First-principles data

At the PW91 level, TaNbSi in P3m1 shows an atomic volume of 17.8 Å³ per atom.
As measured, Ca3NGe (Pm-3m) has a volume of 21.53 Å³/atom (diffraction). According to PBE, antiperovskite Ca3NGe has an atomic volume of 22.4 Å³ per atom.
At the PBE+D3(BJ) level, GeSSe in P3m1 (uniaxial [0001] strain of -1.5%) shows an atomic volume of 20.6 Å³ per atom.
Experiment gives unstrained Sn (Fd-3m) a volume of 34.19 Å³/atom (diffraction). At the PBEsol level, alpha-Sn ((001) biaxial strain, ε = +3%) shows an atomic volume of 35.9 Å³ per atom.
Experiment gives K3Bi (P63/mmc) a volume of 45.17 Å³/atom (diffraction). According to PBEsol, cubic K3Bi has an atomic volume of 39.1 Å³ per atom.
Experimentally, CaF2 (Fm-3m) at ambient pressure has a volume of 13.58 Å³/atom (diffraction). According to PET-OMat-S (machine-learned potential), CaF2 in Fm-3m (under an applied pressure of 4 GPa) has an atomic volume of 13.4 Å³ per atom.
In experiments on unstrained SnO2 (P42/mnm), the volume is 11.91 Å³/atom (diffraction). According to revTPSS, tetragonal rutile SnO2 ((001) biaxial strain, ε = -2%) has an atomic volume of 12.2 Å³ per atom.
In the lab, ScAs (Fm-3m) shows a volume of 20.39 Å³/atom (diffraction). At the PBEsol level, B1 ScAs shows an atomic volume of 19.8 Å³ per atom.